MACE-MPA-0 (machine-learned potential) gives a substitutional platinum impurity at the palladium site (Pt_Pd) in cubic LiPd2Sn [Fm-3m] (on 1 of 16 sublattice sites) a substitution energy of 0.0 eV.
DFT-r2SCAN gives Mg substituting for Sn in rock-salt SnSb [Fm-3m] (1 in 16) a density of states within about 0.4 eV of the Fermi level of 0.443 states/eV per atom.
DFT-r2SCAN predicts that a neutral missing nickel atom (v_Ni) in monoclinic Co2NiSi6 [C2/m] (36 atoms per supercell) has a density of states within about 0.4 eV of the Fermi level of 0.253 states/eV per atom.
DFT-PBE gives GeCu2O4 [I-42m] an elastic constant C33 of 65.70 GPa and an elastic constant C44 of 24.67 GPa.
DFT (LDA) predicts that a neutral missing molybdenum atom (v_Mo) in double perovskite Ba2MoO6Zn (40 atoms per supercell) has a calculated widest gap near the Fermi level of 1.882 eV and a calculated gap between filled and empty levels of 0.000 eV.
DFT-PBEsol gives a slab model of the (0001) surface of indium (In) (roughly 8 angstroms thick) a density of states within about 0.2 eV of the Fermi level of 0.509 states/eV per atom.
PBE+D3(BJ) predicts that a neutral hafnium antisite on the tin site (Hf_Sn) (next to 6 S) in trigonal HfS5SeSn2 [P3m1] (relative to the pure elements, supercell of 36 atoms) has a formation energy of -2.8 eV.
GFN1-xTB (tight binding) gives a substitutional aluminum impurity at the silicon site (Al_Si) (next to 4 Ge) in tetragonal CGe2Si3 [I-4m2] (6.67% Al substitution) a density of states within about 0.4 eV of the Fermi level of 0.176 states/eV per atom.
PBE+D3(BJ) predicts that a substitutional magnesium impurity at the silver site (Mg_Ag) in delafossite silver indium oxide [R-3m] (on 1 of 7 sublattice sites) (remark: doubtful: it includes the strain energy of another functional's geometry) has a substitution energy of -2.5 eV.
DFT-PBE predicts that the (100) face of B19 MoPt (11.2 Å slab) has a surface energy of 2.3 J/m2.
DFT (LDA) gives a substitutional nitrogen impurity at the oxygen site (N_O) in a sheet of tin monoxide (SnO) (on 1 of 18 sublattice sites) a work function of 5.0 eV.
PBE+D3(BJ) gives a substitutional zinc impurity at the antimony site (Zn_Sb) (3-fold site) in rhombohedral SSb2SeTe [R3m] (on 1 of 14 sublattice sites) a substitution energy of -0.2 eV.
DFT-PBE gives a neutral missing carbon atom (v_C) in tetragonal CHf2N2Zr [I4/mmm] (30 atoms per supercell) a density of states within about 0.4 eV of the Fermi level of 0.296 states/eV per atom.
DFT-PBEsol predicts that a substitutional copper impurity at the gold site (Cu_Au) in cubic AlAuFeMn [F-43m] (on 1 of 8 sublattice sites) has a lattice constant a of 5.963 Å, a mean distance from the doped site to its 8 nearest neighbours of 2.500 Å and a change in volume per atom of -1.467 %.
DFT-r2SCAN gives a two-dimensional structure of gallium selenide (GaSe) a formation energy of -0.7 eV/atom.
DFT-PBEsol predicts that neutral copper in an interstitial position (Cu_i) in monoclinic C4GeSi5 [Cm] (30 atoms per supercell) has a density of states within about 0.4 eV of the Fermi level of 0.092 states/eV per atom.
DFT-r2SCAN predicts that monoclinic AlGa3N3P [Cm] has a formation energy of -0.6 eV/atom.
DFT-PBEsol gives a substitutional vanadium impurity at the niobium site in hexagonal CN2Nb2Ta [P-6m2] (on 1 of 8 sublattice sites) a substitution energy of 0.4 eV.
DFT (LDA) predicts that cubic Na2NbO6Sb [Fm-3m] has a volume of 12 Å³/atom.
DFT-HSE06 predicts that corundum V2O3 [R-3c] has a net magnetic moment of 0.8 μB/atom.
DFT (LDA) predicts that the (010) surface of CuIn2 [C2/m] (8.9 Å film) has a work function of 4.1 eV.
DFT-r2SCAN predicts that a neutral missing aluminum atom (v_Al) in D019 yttrium trialuminide [P63/mmc] (24 atoms per supercell) has a mean outward shift of the defect site's first shell of neighbours of -0.005 Å and a largest shift of a host atom of 0.047 Å.
DFT-PBEsol predicts that rhombohedral Bi2FeO6Ru [R3] has a density of states within about 0.4 eV of the Fermi level of 0.694 states/eV per atom, a spin polarisation near the Fermi level of -3.71 % and a largest spin moment on one atom of 3.598 μB.
rev-vdW-DF2 predicts that a substitutional indium impurity at the molybdenum site (In_Mo) (next to 6 Se) in trigonal MoNbSSe3 [P3m1] (on 1 of 6 sublattice sites) has a density of states within about 0.4 eV of the Fermi level of 0.562 states/eV per atom.
PBE+D3(BJ) predicts that a two-dimensional structure of orthorhombic HfSe8Zr3 [Pmm2] (1-layer-thick film) has an ionization energy of 5.9 eV.
DFT-PBE predicts that a substitutional gallium impurity at the zinc site (Ga_Zn) in rhombohedral CdSeTeZn [R3m] (on 1 of 7 sublattice sites) (remark: doubtful: it includes the strain energy of another functional's geometry) has a substitution energy of 0.8 eV.
DFT-PBE gives the (11-20) face of NiAs-type chromium monotelluride (6.1 Å slab) a density of states within about 0.4 eV of the Fermi level of 0.483 states/eV per atom, a spin polarisation near the Fermi level of 55.59 % and a largest spin moment on one atom of 4.416 μB.
DFT-PBEsol predicts that hexagonal Al6CoRh [P-6m2] has a density of states within about 0.4 eV of the Fermi level of 0.234 states/eV per atom.
PET-OMAD-S+D3(BJ) (machine-learned potential) predicts that a substitutional sodium impurity at the magnesium site (Na_Mg) in rhombohedral CaMg3O8 [R-3] (on 1 of 12 sublattice sites) has a substitution energy of 3.3 eV.
DFT-PBE gives BaSrF2Cl2 [Imma] a lattice constant a of 6.081 Å, a lattice constant b of 6.123 Å and a lattice constant c of 14.36 Å.
DFT-r2SCAN gives L12 Au3Pt a density of states within about 0.2 eV of the Fermi level of 0.432 states/eV per atom.
PBE0@PBE predicts that the (110) face of cubic boron nitride (BN) [F-43m] (6.4 Å slab) has a calculated smallest direct gap of 4.757 eV. Measurements on BN (hexagonal layered, P63/mmc) find a smallest direct gap of 6.36 eV (film, 300 K, photocurrent excitation spectroscopy).